First-principles data

Compound & Symmetry & System & Functional & Remark & Highest phonon wavenumber at q = 0 (without LO–TO splitting) [cm^-1] & measured \\
\hline
TiW2Al2 & P4/mbm & - & HSE06 & without LO-TO splitting & 534 & - \\
tetragonal GaIn5Sb6 & P-4m2 & - & r2SCAN & without LO-TO splitting & 201 & - \\
cubic ordered Mg0.5Cd0.5Al2O4 & F-43m & - & PET-MAD-S 1.6 (machine-learned potential) & without LO-TO splitting & 818 & - \\
BiRhI6 & C2 & -2.25% uniaxial strain along [100] & SevenNet-l3i5+D3(BJ) (machine-learned potential) & without LO-TO splitting & 165 & - \\
cubic ZrHf3CN3 & Pm-3m & +1.6% biaxial strain parallel to (110) & PBEsol & without LO-TO splitting & 571 & - \\
tetragonal AlBN2 & P-4m2 & - & PBEsol & without LO-TO splitting & 938 & - \\
monoclinic TiSnO3 & P2_1/m & - & PET-MAD-S 1.6 (machine-learned potential) & without LO-TO splitting & 764 & TiSnO3 (R-3): highest zone-centre phonon 706 cm⁻¹ (powder, 300 K, Raman) \\
Li3LaSb2 & P-3m1 & - & r2SCAN & without LO-TO splitting & 368 & - \\
tetragonal GaBiO2S & P4mm & - & rVV10 & without LO-TO splitting & 481 & - \\
cubic calcium scandate (CaSc2O4) & Fd-3m & - & SevenNet-l3i5+D3(BJ) (machine-learned potential) & without LO-TO splitting & 612 & - \\
cubic ZnBeB & F-43m & - & PBEsol & without LO-TO splitting & 514 & - \\
CdHg5Se2Te4 & Cm & at 2 GPa & PBEsol & without LO-TO splitting & 177 & - \\
tetragonal PdNiRh4La2B2 & I4/mmm & -1.5% strain applied along the [001] axis & PBEsol & without LO-TO splitting & 629 & - \\
tetragonal Zr2HfScN & P4/mmm & - & PBEsol & without LO-TO splitting & 517 & - \\
monoclinic LaRb3Br6 & C2/m & - & PBEsol & without LO-TO splitting & 164 & - \\
orthorhombic PbSi4C2Ge3 & Imm2 & - & MACE-MPA-0 (machine-learned potential) & without LO-TO splitting & 611 & - \\
trigonal Zn2CaP2 & P-3m1 & +4.5% strain applied along the [11-20] axis & r2SCAN & without LO-TO splitting & 303 & - \\
trigonal PbGe3Si8 & P3m1 & - & r2SCAN & without LO-TO splitting & 477 & - \\
hexagonal Mo3AsP2 & P-6m2 & - & HSE06 & without LO-TO splitting & 445 & - \\
trigonal RhAgTl2H6 & P-3m1 & - & PBEsol & without LO-TO splitting & 1812 & - \\
orthorhombic RhV & Cmmm & - & LDA & without LO-TO splitting & 318 & - \\
cubic AlGaZnRu & F-43m & - & MACE-MPA-0 (machine-learned potential) & without LO-TO splitting & 260 & - \\
γ-molybdenum monocarbide & - & +2% biaxial strain parallel to (10-10) & PBEsol & without LO-TO splitting & 581 & - \\
tetragonal Al2ZnZr & P4/mmm & - & PET-OMAD-S (machine-learned potential) & without LO-TO splitting & 318 & - \\
tetragonal ordered In0.5Ga0.5Te & I4/mcm & -1% strain applied along the [100] axis & PBEsol & without LO-TO splitting & 218 & - \\
tetragonal Ru2LaSi2N & I4/mmm & -1.5% strain applied along the [110] axis & PET-OMat-S (machine-learned potential) & without LO-TO splitting & 951 & - \\
Au2AgZn & Fm-3m & at 16 GPa & HISS & without LO-TO splitting & 193 & - \\
RbTlO2 & R3m & - & PET-OMAD-S (machine-learned potential) & without LO-TO splitting & 411 & - \\
trigonal ordered Cd0.375Hg0.25Zn0.375S & P3m1 & -3% (0001) biaxial strain, out-of-plane dimension fixed & r2SCAN & without LO-TO splitting & 364 & - \\
orthorhombic Al4MoNbTi2 & Pmmm & - & SevenNet-0 (machine-learned potential) & doubtful: it relaxed to a cell whose proportions differ from the given one's by over 8%; without LO-TO splitting & 297 & - \\
tetragonal Ge2N2S & I4/mmm & - & WC & without LO-TO splitting & 662 & - \\
Ga5PAsSb3 & R3m & on the lattice of In5PAsSb3 & PET-OMat-S (machine-learned potential) & without LO-TO splitting & 260 & - \\